Simulation summary

ZrSi (space group P63/mmc) (+1.6% biaxial strain in the (0001) plane, other dimensions held) was studied in GGA-PBE (remark: doubtful: the k-mesh, or the interpolation on it, may be too coarse), where its density of states within about 0.2 eV of the Fermi level equals 0.352 states/eV per atom and its mean Fermi velocity equals 4.143 10⁵ m/s.
SSeTi (space group P-3m1) was studied in PBE+D3(BJ), where its density of states within about 0.2 eV of the Fermi level equals 0.276 states/eV per atom.
Within GGA-PBE, AsGeMgP (space group R3m) is found to have a density of states within about 0.2 eV of the Fermi level of 0.342 states/eV per atom.
TiMg (space group P4/mmm) was studied in GGA-PBEsol, where its density of states within about 0.2 eV of the Fermi level equals 1.061 states/eV per atom, its mean Fermi velocity equals 3.128 10⁵ m/s, its spin polarisation near the Fermi level equals -1.12 %, its largest spin moment on one atom equals 0.705 μB and its energy relative to the CuPt type structure equals 29.15 meV/atom.
Within revPBE, Ge<sub>2</sub>IrNi<sub>3</sub>Si<sub>2</sub> (space group Pm) (+3% biaxial strain parallel to (001)) is found to have a density of states within about 0.2 eV of the Fermi level of 0.326 states/eV per atom, an energy relative to the unstrained cell of 16.58 meV/atom and a mean in-plane stress, positive in tension of 6.107 GPa.
Within GGA-PBEsol, Co<sub>2</sub>PtPd<sub>2</sub>Ni<sub>3</sub> intermetallic (space group Pmm2) is found to have a density of states within about 0.2 eV of the Fermi level of 1.442 states/eV per atom, a spin polarisation near the Fermi level of -73.73 % and a largest spin moment on one atom of 1.870 μB.
Within r²SCAN, GeSiTa (space group F222) is found to have a density of states within about 0.2 eV of the Fermi level of 0.240 states/eV per atom.
Within LDA, Ge2S2SeTe (space group P3m1) is found to have a density of states within about 0.2 eV of the Fermi level of 0.456 states/eV per atom.
sodium gold chloride (NaAuCl<sub>2</sub>) (space group P4/mmm) (at the lattice parameters of NaAgCl<sub>2</sub>) was studied in GGA-PBE (remark: doubtful), where its density of states within about 0.2 eV of the Fermi level equals 0.147 states/eV per atom.
Mg<sub>5</sub>In intermetallic (space group R32) was studied in r²SCAN, where its density of states within about 0.2 eV of the Fermi level equals 0.382 states/eV per atom.
FeCo<sub>2</sub>Ni intermetallic (space group Cmmm) was studied in LDA, where its density of states within about 0.2 eV of the Fermi level equals 0.929 states/eV per atom, its mean Fermi velocity equals 2.985 10⁵ m/s, its spin polarisation near the Fermi level equals -68.82 % and its largest spin moment on one atom equals 2.701 μB.
Within optB88-vdW, body-centered cubic columbium is found to have a density of states within about 0.2 eV of the Fermi level of 1.559 states/eV per atom, a mean Fermi velocity of 5.511 10⁵ m/s, a shear modulus (Hill average) of 16.77 GPa, a Young's modulus (Hill average) of 48.72 GPa, an elastic constant C11 of 242.1 GPa and an elastic constant C12 of 137.7 GPa. Measurements on it find a shear modulus of 36.7 GPa (bcc), a Young's modulus of 110 GPa (bcc), a C11 of 246.5 GPa (bcc, single crystal, 300 K) and a C12 of 132.9 GPa (298 K, ultrasonic pulse superposition).
titanium zirconium nitride (TiZr<sub>2</sub>N<sub>3</sub>) (space group P-3m1) was studied in GGA-PBE, where its density of states within about 0.2 eV of the Fermi level equals 0.358 states/eV per atom.
Within RPBE, MoHg<sub>6</sub> intermetallic (space group Fm-3m) (remark: doubtful) is found to have a density of states within about 0.2 eV of the Fermi level of 0.346 states/eV per atom.
Pd3AgCuIn (space group P3m1) (on the lattice of Ni3AgCuIn) was studied in GGA-PBE, where its density of states within about 0.2 eV of the Fermi level equals 0.314 states/eV per atom.
palladium gold silver antimonide (PdAu<sub>2</sub>Ag<sub>2</sub>Sb) (space group P-4m2) (+1.5% [110]/[001] shear strain) was studied in GGA-PBE, where its density of states within about 0.2 eV of the Fermi level equals 0.409 states/eV per atom.
Within LDA (VWN), ordered Ta<sub>0.5</sub>Nb<sub>0.5</sub>S<sub>1.5</sub>Se<sub>0.5</sub> (space group P3m1) is found to have a density of states within about 0.2 eV of the Fermi level of 0.862 states/eV per atom.
Within GGA-PBE, strontium ruthenium niobium oxide (Sr<sub>2</sub>RuNbO<sub>6</sub>) (space group P4/mmm) (-4.5% biaxial strain parallel to (001)) (remark: doubtful) is found to have a density of states within about 0.2 eV of the Fermi level of 0.336 states/eV per atom, a spin polarisation near the Fermi level of -3.70 % and a largest spin moment on one atom of 0.416 μB.
potassium copper tungsten nitride (KCuWN<sub>2</sub>) (space group P-4m2) was studied in GGA-PBE, where its density of states within about 0.2 eV of the Fermi level equals 0.584 states/eV per atom.
Within GGA-PBEsol, C<sub>3</sub>Ge<sub>2</sub>Si<sub>5</sub> (space group I-4m2) is found to have a density of states within about 0.2 eV of the Fermi level of 0.220 states/eV per atom.
rock-salt ZrN (space group Fm-3m) (+3% biaxial strain in the (001) plane, other dimensions held) was studied in GGA-PBEsol, where its density of states within about 0.2 eV of the Fermi level equals 0.357 states/eV per atom and its mean Fermi velocity equals 9.550 10⁵ m/s.
Within r²SCAN, CaHf2MgP4 (space group P4/mmm) (+6.75% shear, axes [110] and [001]) is found to have a density of states within about 0.2 eV of the Fermi level of 0.192 states/eV per atom, an energy relative to the unstrained cell of 14.30 meV/atom and a shear stress of 3.551 GPa.
Within r²SCAN, AuAgIn (space group F-43m) is found to have a density of states within about 0.2 eV of the Fermi level of 0.374 states/eV per atom.
lanthanum silver antimonide (LaAgSb<sub>2</sub>) (space group P4/nmm) was studied in LDA, where its density of states within about 0.2 eV of the Fermi level equals 0.265 states/eV per atom.
Ag<sub>3</sub>AuCu<sub>2</sub>Sn<sub>2</sub> intermetallic (space group Pm) was studied in PBE+D3, where its density of states within about 0.2 eV of the Fermi level equals 0.264 states/eV per atom.
RhNi<sub>2</sub>Al<sub>6</sub> intermetallic (space group C2/m) (P = 15 GPa) was studied in TPSS (remark: doubtful), where its density of states within about 0.2 eV of the Fermi level equals 0.372 states/eV per atom.
yttrium manganese silicide (YMnSi) (space group P4/nmm) was studied in PW91, where its density of states within about 0.2 eV of the Fermi level equals 0.785 states/eV per atom, its spin polarisation near the Fermi level equals -39.81 % and its largest spin moment on one atom equals 1.900 μB.
Within GGA-PBEsol, barium lead tin oxide (Ba<sub>2</sub>PbSnO<sub>6</sub>) (space group P4/mmm) (remark: doubtful) is found to have a density of states within about 0.2 eV of the Fermi level of 0.092 states/eV per atom.
A 2D form of vanadium tin sulfide (VSnS<sub>4</sub>) (+0.75% in-plane biaxial strain) was studied in GGA-PBEsol, where its density of states within about 0.2 eV of the Fermi level equals 0.410 states/eV per atom, its spin polarisation near the Fermi level equals 54.05 %, its largest spin moment on one atom equals 0.699 μB, its energy relative to the unstrained cell equals 0.902 meV/atom and its mean in-plane stress, positive in tension equals 0.658 N/m.
cesium barium antimonide (CsBaSb<sub>4</sub>) (space group Pm) (under biaxial strain of +1% in the (100) plane, other dimensions fixed) was studied in PBE+D3, where its density of states within about 0.2 eV of the Fermi level equals 0.309 states/eV per atom.
Within GGA-PBEsol, CMg<sub>2</sub>Na<sub>2</sub>S (space group Pmm2) is found to have a density of states within about 0.2 eV of the Fermi level of 0.072 states/eV per atom.
L12 GeNi<sub>3</sub> (space group Pm-3m) (P = 8 GPa) was studied in AM05 (remark: doubtful), where its density of states within about 0.2 eV of the Fermi level equals 0.471 states/eV per atom.